First-principles data

Within HSE, K2Ti2O5 [C2/m] is found to have a V/N of 15.7 A^3/atom.

Within r2SCAN+rVV10, AgSbTe [Pnma, no. 62] is found to have a V/N of 32.6 A^3/atom.

Within r²SCAN, YbB12 [Fm-3m] is found to have a V/N of 8.0 A^3/atom. When it is measured, the volume is 7.99 Å³/atom (293 K, diffraction).

Within r2SCAN+rVV10, ThRu$_2$P$_2$ [Pnma, no. 62] is found to have a V/N of 16.3 A^3/atom.

Within r²SCAN, Cs2PbTe2 [P21/c] is found to have a V/N of 50.6 A^3/atom.

Cu$_7$Au$_3$ [C2/m, no. 12] was studied in r²SCAN, where its V/N equals 13.3 A^3/atom.

Within r2SCAN+rVV10, Cd4Te3Se [I-42m] is found to have a V/N of 33.1 A^3/atom.

Sr$_8$Bi$_{11}$SbO$_{38}$ [P2, no. 3] was studied in r2SCANh, where its V/N equals 15.6 A^3/atom.

Within r²SCAN, Ba$_2$Zn(PO$_4$)$_2$ [P-3m1, no. 164] is found to have a V/N of 15.7 A^3/atom.

Li$_4$Cu$_3$Mn$_3$Sn$_2$O$_{16}$ [C2/m, no. 12] was studied in r²SCAN, where its V/N equals 10.4 A^3/atom.

ZrNi$_{15}$Sb$_4$ [P4/mmm, no. 123] was studied in r²SCAN, where its V/N equals 12.6 A^3/atom.

Ba$_8$HgNi$_7$F$_{32}$ [P1, no. 1] was studied in r2SCAN+U, where its V/N equals 15.0 A^3/atom.

Within r2SCAN+rVV10, Cs2HfI6 [Fm-3m] is found to have a V/N of 43.1 A^3/atom. When Cs2HfI6 (Fm-3m) is measured, the volume is 43.46 Å³/atom (diffraction).

Cu$_3$Ga [Pm-3m, no. 221] was studied in r²SCAN, where its V/N equals 12.1 A^3/atom.

α-Cd$_3$P$_2$ [P4$_2$/nmc, no. 137] was studied in r2SCAN+rVV10, where its V/N equals 23.5 A^3/atom. In experiments on Cd3P2 (Pn-3m), the volume is 22.25 Å³/atom (diffraction).

Within r²SCAN, La$_3$Pd$_3$Cu$_2$ [P-62m, no. 189] is found to have a V/N of 22.0 A^3/atom.

Ca12V7WO32 [P1] was studied in PBE0, where its V/N equals 12.9 A^3/atom.

Within GGA-PBEsol, MnNi$_4$ [I4/m, no. 87] is found to have a V/N of 10.6 A^3/atom.

MnCo [Pm-3m] was studied in r²SCAN, where its V/N equals 11.5 A^3/atom.

Fe$_6$Ga$_2$Al [C2/m, no. 12] was studied in r²SCAN, where its V/N equals 12.5 A^3/atom.

ZrIrCu [Cmcm, no. 63] was studied in r²SCAN, where its V/N equals 16.4 A^3/atom.

Pt2Ge3 [Pnma] was studied in r2SCAN+rVV10, where its V/N equals 17.4 A^3/atom.

BaWN$_3$ [P2$_1$/c, no. 14] was studied in r²SCAN, where its V/N equals 16.8 A^3/atom.

PbSn$_3$ [P-4m2, no. 115] was studied in r2SCAN+rVV10, where its V/N equals 36.4 A^3/atom.

Ca$_8$La$_8$Fe$_8$Sn$_7$RuO$_{48}$ [P1, no. 1] was studied in HSEsol, where its V/N equals 12.0 A^3/atom.

NbMnGe [P-62m] was studied in r²SCAN, where its V/N equals 15.4 A^3/atom. In the lab, it shows a volume of 14.94 Å³/atom (diffraction).

Mn$_3$Fe$_2$ [R-3m, no. 166] was studied in r²SCAN, where its V/N equals 13.5 A^3/atom.

Within r²SCAN, BaSBr [P2$_1$/c, no. 14] is found to have a V/N of 33.5 A^3/atom.

Within HSE, Ge$_4$Se$_3$S [Pm, no. 6] is found to have a V/N of 23.5 A^3/atom.

CdZn$_4$Te$_5$ [I-4, no. 82] was studied in r2SCANh, where its V/N equals 29.7 A^3/atom.

Within r²SCAN, Tb18Os35InSi36 [C2] is found to have a V/N of 16.8 A^3/atom.

Within r2SCAN+rVV10, Ta$_5$S$_2$ [I4/mmm, no. 139] is found to have a V/N of 17.0 A^3/atom.